Calculated properties

crystal & symmetry & case & expt. & functional & remark & result \\
\hline
Lu4Co2NiZn & R-3m & - & - & r²SCAN & - & calculated density 10.93 g/cm3; avg. NN distance rNN 2.807 Å; lattice parameter a 4.656 Å; c lattice constant 22.86 Å; ⟨d⟩ from the Lu site to its 14 NNs 3.043 Å \\
monoclinic RbAgCdS2 & P2/c & - & - & r²SCAN & - & calculated density 4.541 g/cm3; avg. NN distance rNN 2.626 Å; lattice parameter a 7.683 Å; b-axis lattice constant 6.040 Å; c lattice constant 6.367 Å; angle between the a and c axes of the conventional cell 113.7 degrees \\
monoclinic AuAg2Se2 & C2/m & - & - & PBEsol & - & calculated density 8.582 g/cm3; avg. NN distance rNN 2.514 Å; lattice parameter a 12.40 Å; b-axis lattice constant 4.980 Å; c lattice constant 7.808 Å; angle between the a and c axes of the conventional cell 113.7 degrees \\
rhombohedral CdPbCl6 & R-3 & - & - & HSE06 & - & calculated density 4.136 g/cm3; avg. NN distance rNN 2.558 Å; lattice parameter a 6.470 Å; c lattice constant 17.69 Å; ⟨d⟩ from the Pb site to its 6 NNs 2.544 Å \\
Zn5Mn2Sb & I4mm & - & - & r²SCAN & not the ground state & calculated density 7.077 g/cm3; avg. NN distance rNN 2.704 Å; lattice parameter a 4.036 Å; c lattice constant 16.09 Å; ⟨d⟩ from the Zn site to its 12 NNs 2.880 Å \\
tetragonal MnFe5Ni2 & I4/mmm & - & - & PBEsol & - & calculated density 8.502 g/cm3; avg. NN distance rNN 2.430 Å; lattice parameter a 5.526 Å; c lattice constant 5.776 Å; ⟨d⟩ from the Ni site to its 8 NNs 2.430 Å \\
triclinic BiSb3P4Te4 & P1 & - & - & rVV10 & - & calculated density 5.177 g/cm3; avg. NN distance rNN 2.494 Å; lattice parameter a 6.751 Å; b-axis lattice constant 7.696 Å; c lattice constant 8.627 Å; first-shell ⟨d⟩ at the Te site 2.575 Å \\
orthorhombic Ga2AlAs3 & Cmc2_1 & 44% unlike-species pairs, Cmc21 ordering & - & HSE06 & - & calculated density 4.738 g/cm3; avg. NN distance rNN 2.453 Å; lattice parameter a 4.005 Å; b-axis lattice constant 20.79 Å; c lattice constant 6.587 Å \\
monoclinic Ba2Lu2O5 & C2/m & - & - & r²SCAN & - & calculated density 7.261 g/cm3; avg. NN distance rNN 2.231 Å; lattice parameter a 12.27 Å; b-axis lattice constant 4.374 Å; c lattice constant 6.432 Å; angle between the a and c axes of the conventional cell 111.0 degrees \\
B2 cobalt monoaluminide & Pm-3m & - & density 6.1 g/cm³, a = 2.86 Å & r²SCAN & - & calculated density 6.351 g/cm3; avg. NN distance rNN 2.444 Å; lattice parameter a 2.822 Å; ⟨d⟩ from the Co site to its 8 NNs 2.444 Å \\
BaCuTeF & P4/nmm & - & a = 4.43, c = 9.371 Å (cell quoted from ICSD entry 245624) & PBEsol & - & calculated density 6.547 g/cm3; avg. NN distance rNN 2.637 Å; lattice parameter a 4.363 Å; c lattice constant 9.261 Å; ⟨d⟩ from the Te site to its 4 NNs 2.644 Å \\
orthorhombic Rh3B2 & Imma & - & - & PBEsol & - & calculated density 9.779 g/cm3; avg. NN distance rNN 2.080 Å; lattice parameter a 2.806 Å; b-axis lattice constant 5.612 Å; c lattice constant 14.25 Å; first-shell ⟨d⟩ at the Rh site 2.150 Å \\
Ta2Nb2SiC2 & R3m & R3m order with 21% unlike pairs & - & r²SCAN & - & calculated density 10.16 g/cm3; avg. NN distance rNN 2.260 Å; lattice parameter a 3.125 Å; c lattice constant 69.57 Å \\
rhombohedral AgNCO & R3m & - & - & HSE06 & - & calculated density 3.873 g/cm3; avg. NN distance rNN 1.492 Å; lattice parameter a 3.800 Å; c lattice constant 15.41 Å; ⟨d⟩ from the Ag site to its 6 NNs 2.616 Å \\
CsTlPdSe2 & Imm2 & - & - & HSE06 & - & calculated density 6.367 g/cm3; avg. NN distance rNN 2.833 Å; lattice parameter a 3.813 Å; b-axis lattice constant 8.206 Å; c lattice constant 10.03 Å; ⟨d⟩ from the Tl site to its 17 NNs 4.006 Å \\
tetragonal Ba2AgTl4Al3 & P-4m2 & - & - & r²SCAN & - & calculated density 7.721 g/cm3; avg. NN distance rNN 2.993 Å; lattice parameter a 4.889 Å; c lattice constant 11.53 Å; first-shell ⟨d⟩ at the Tl site 2.858 Å \\
tetragonal Fe2AgIn3 & P4/mmm & - & - & PBEsol & - & calculated density 9.338 g/cm3; avg. NN distance rNN 2.757 Å; lattice parameter a 3.081 Å; c lattice constant 10.57 Å; first-shell ⟨d⟩ at the In site 2.832 Å \\
monoclinic C3H3BrN2Se3 & P2_1/m & - & - & HSE06+D3 & - & calculated density 2.824 g/cm3; avg. NN distance rNN 1.413 Å; b-axis lattice constant 7.364 Å; c lattice constant 8.798 Å; angle between the a and c axes of the conventional cell 95.48 degrees; first-shell ⟨d⟩ at the Se site 1.862 Å \\
tetragonal Ta8Re & I4/mmm & - & - & r²SCAN & - & calculated density 17.10 g/cm3; avg. NN distance rNN 2.805 Å; lattice parameter a 9.876 Å; c lattice constant 3.254 Å; ⟨d⟩ from the Re site to its 8 NNs 2.790 Å \\
rhombohedral TiNb2Mo4 & R3m & - & - & r²SCAN & - & calculated density 8.677 g/cm3; avg. NN distance rNN 2.698 Å; lattice parameter a 3.018 Å; c lattice constant 44.94 Å; ⟨d⟩ from the Ti site to its 12 NNs 2.921 Å \\
cubic K2RuI6 & Fm-3m & - & - & r²SCAN & - & calculated density 4.432 g/cm3; avg. NN distance rNN 2.984 Å; lattice parameter a 11.21 Å; ⟨d⟩ from the K site to its 12 NNs 3.966 Å \\
tetragonal Cs4TaV3N8 & P-4m2 & - & - & r²SCAN & - & calculated density 5.343 g/cm3; avg. NN distance rNN 2.220 Å; lattice parameter a 5.985 Å; c lattice constant 8.482 Å; ⟨d⟩ from the V site to its 4 NNs 1.804 Å \\
cubic RuCu7 & Fm-3m & - & - & r²SCAN & - & calculated density 9.549 g/cm3; avg. NN distance rNN 2.560 Å; lattice parameter a 7.241 Å; ⟨d⟩ from the Cu site to its 12 NNs 2.560 Å \\
Au2AsPSe8 & P-4 & - & - & PBEsol & - & calculated density 6.575 g/cm3; avg. NN distance rNN 2.384 Å; lattice parameter a 7.275 Å; c lattice constant 5.399 Å; first-shell ⟨d⟩ at the Se site 2.362 Å \\